compound	space group	system	theory	remark	result	experiment
Al2BP3O12	C2	-	r2SCAN	-	static permittivity 4.1	-
WNb5	P2/m	-	r2SCAN	-	density 10.22 g/cm³; energy above competing phases 5 meV/atom; cohesive energy 6.70 eV/atom; states at Fermi level 1.18 per eV per atom	-
CsIn(CO3)2	R-3	-	HSE06	-	computed least direct gap 5.74 eV; density 3.99 g/cm³	-
Mo3Sb4Te2S6	P-6m2	wavelength: 633, thickness: 10	PBEsol	-	least plasma energy over polarisations 0.32 eV; ratio of the second-greatest to the greatest of the three principal plasma energies 1; reflectance at 633 nm 45 %; plasmonic quality −ε1/ε2 at 633 nm 0.00; lightness L* 77; redness a* -2	-
PdBi2	Pa-3	-	linear response in PBEsol	-	electron-phonon coupling λ 0.46	PdBi2 (alpha, monoclinic centrosymmetric, C2/m): electron–phonon coupling constant 0.54 (single crystal, by McMillan's formula, heat capacity with McMillan analysis)
SnNb4HfC4	R3m	-	PBEsol	-	volume 13.1 Å³ per atom	-
Na2PdH3	Immm	-	PBEsol	-	logarithmic mean energy of the phonons that couple 48.7 meV; London penetration depth without defects 53 nm; coherence length without defects 662 nm; spread of the superconducting gap over the Fermi surface 53 %; product of λ and the phonons' mean square energy 2826 meV²	-
ordered SrGe0.5Si0.5C3	P-6m2	-	r2SCAN	-	net moment 0.00 μB per atom	-
InNbTi2	P4/mmm	-	r2SCAN	-	volume 18.1 Å³ per atom	-
MgIn2Se4	R-3m	-	HSE06	-	computed band gap 1.27 eV	-
Cs2SO4	P-3m1	-	r2SCAN	-	energy of formation -2.01 eV per atom	Cs2SO4 (Pnma): formation enthalpy -349.8 kcal/mol (298 K)
Ba2H2ICl	P4mm	-	r²SCAN+rVV10	without LO-TO splitting	top optical phonon 888 cm⁻¹	-
LiVPO4	P4122	-	r2SCAN	-	net moment 0.00 μB per atom	-
Ga(NH3)2Cl3	C2/m	-	r²SCAN+D4	-	density 2.35 g/cm³; energy above competing phases 21 meV/atom	-
Ni3Ti-type Pt3Ti	-	-	PBEsol	-	mean linear thermal expansion at 300 K in the full quasi-harmonic approximation by PBEsol 9.1 10⁻⁶/K; share of the other modes' expansion at 300 K that stiffening modes cancel, by PBEsol 0.0 %; mismatch with 8 × 10⁻⁶/K of the mean linear thermal expansion from 300 to 1000 K by PBEsol 0.8 10⁻⁶/K	-
BiCs3O4	Pnma	-	r2SCAN	-	electronic permittivity 3.07	-